Computed values

[DFT-HSE06] barium magnesium arsenide Ba2MgAs2 (space group Cmc21, orthorhombic): theoretical band gap = 1.52 eV
[DFT-r2SCAN] zircon-type hafnium(IV) silicate, +1% biaxial strain in the (001) plane: V/N = 10.9 Å³/atom [measured: unstrained HfSiO4 (I41/amd): volume = 10.73 Å³/atom (diffraction)]
[LDA (VWN)] Ti6CdCu2 (space group Fmmm): density of electronic states g(E) within roughly 0.4 eV on either side of the Fermi level = 1.015 states/eV per atom
[DFT-PBEsol] Lu4Au3Li (space group P4/mmm): C33 = 102.5 GPa, C44 = 39.81 GPa, Poisson's ratio (Voigt–Reuss–Hill average) = 0.274, polycrystalline longitudinal elastic wave velocity v_l = 3.159 km s⁻¹, transverse acoustic velocity v_T in polycrystalline form = 1.764 km s⁻¹, Debye temperature Θ_D from the average sound velocity = 210.4 K
[MACE-MPA-0 (machine-learned potential)] La2FeMo3C4 (space group C222): highest Gamma-point phonon wavenumber of the calculated cell = 411.4 1/cm
[DFT-r2SCAN] Mg4ZnO5 (space group Immm), at 6 GPa: a = 2.948 Å, unit-cell edge length b = 4.166 Å, lattice constant c = 14.73 Å, D_calc = 4.452 g/cm3, mean nearest-neighbour (NN) spacing = 2.073 Å, shortest Mg nearest-neighbour distance = 2.061 Å
[MACE-MPA-0 (machine-learned potential)] BaY2O4 (barium yttrium oxide) (space group Fd-3m, cubic): V/N = 18.1 Å³/atom
[r2SCAN+D3(BJ)] BaYSe2F (space group P4/mmm): CBM effective mass = 0.34 m0